| crystal | space group | method | result | experimental value |
|---|---|---|---|---|
| Mn₂GaGe | I4mm | r2SCAN | net moment 0.01 μB/atom | - |
| (101)-oriented Ti₃CO surface | C2/c | r2SCAN | work function 3.38 eV | - |
| (010)-oriented CaIrSn₂ surface | Cmcm | r2SCAN | work function 3.02 eV | - |
| CaMgSi | Pnma | r2SCAN+rVV10 | theoretical band gap 0.13 eV | band gap 0.26 eV (photoemission) |
| Sc5AsSe4 | Immm | r2SCAN | density 5.01 g/cm³; energy above competing phases 20 meV/atom; cohesive energy 5.10 eV/atom; states at Fermi level 0.54 per eV per atom | - |
| Ra₂CuTeO₆ | I4/mmm | HSE06 | largest atomic moment 0.76 μB; magnetisation 0.00 T; lead of parallel spins over the best other order -20 meV per magnetic atom | - |
| nickeline (NiAs) | - | r2SCAN+rVV10 | energy of formation -0.32 eV/atom | formation enthalpy -73.291 kJ/mol (single crystal, 298.15 K) |
| CaGe₂ | P3̄m1 | r2SCAN | volume 23.0 Å³/atom | - |